AlF3 (I-42d)
functional: r²SCAN
calculated band gap E$_g$: 8.53 eV
measured: AlF3 (R-3c): band gap 11.0 eV (approximate value)

K1 O4 Sc1 Si1 (#82)
functional: r²SCAN
electronic dielectric permittivity ε$_{el}$ (r2SCAN meta-GGA): 2.51

La6MgInC2 (P4/mmm)
functional: r²SCAN+rVV10
largest atom-resolved magnetic moment: 0.13 μ_B
spontaneous magnetization: 0.03 T
absolute value of the spin polarization at E$_F$: 12 %
ferromagnetic stabilization energy relative to the lowest competing magnetic order: 8.9 meV per magnetic atom

Li3AuO4 (Cmmm)
functional: r²SCAN
ΔE$_f$: -1.19 eV per atom

cubic perovskite cesium calcium fluoride
functional: HSE
magnetic moment: 0.00 μB per atom

zinc chromate (ZnCrO$_4$) (#63)
functional: r²SCAN+U
calculated minimum direct band gap: 2.23 eV

F4 Na1 Tm1 (#11)
functional: r²SCAN
remark: 4f moments left out
magnetic moment: 0.00 μB per atom

Ge1 Sc6 Zr1 (#187)
functional: r²SCAN
largest atom-resolved magnetic moment: 0.36 μ_B
spontaneous magnetization: 0.17 T
absolute value of the spin polarization at E$_F$: 8 %
ferromagnetic stabilization energy relative to the lowest competing magnetic order: 29 meV per magnetic atom

Li2CuGeO4 (P4/nmm)
functional: r²SCAN
ρ: 3.83 g/cm³
cohesion energy: 4.45 eV per atom

RbNaGa2H4 (P21/m)
functional: an optimally tuned hybrid with spin-orbit coupling
calculated band gap E$_g$: 2.40 eV

Na2Ti3Cl8 (R-3m)
functional: r²SCAN
ρ: 2.54 g/cm³
decomposition energy (negative if stable): 20 meV atom⁻¹
cohesion energy: 3.93 eV per atom

Co2 Gd1 Ni4 Si4 (#12)
functional: r²SCAN
ρ: 7.68 g/cm³
decomposition energy (negative if stable): 172 meV atom⁻¹
cohesion energy: 5.06 eV per atom
DOS at E$_F$: 0.43 per eV per atom

ordered Cs$_{0.5}$Li$_{0.5}$F (#15)
functional: the RPA on the volume (on PBEsol's orbitals)
RPA atomic volume: 17.77 Å^3/atom
measured: volume 17.88 Å³/atom (diffraction)

Al2 Ba1 Te4 (#97)
functional: HSEsol
V/N: 34.3 Å^3/atom
measured: Al2 Ba1 Te4 (P4/nbm): volume 34.77 Å³/atom (diffraction)

Cl3 K2 Tl1 (#71)
functional: r²SCAN+rVV10
V/N: 30.9 Å^3/atom

Ni1 O6 Sr2 U1 (#12)
functional: r²SCAN+U
magnetic moment: 0.00 μB per atom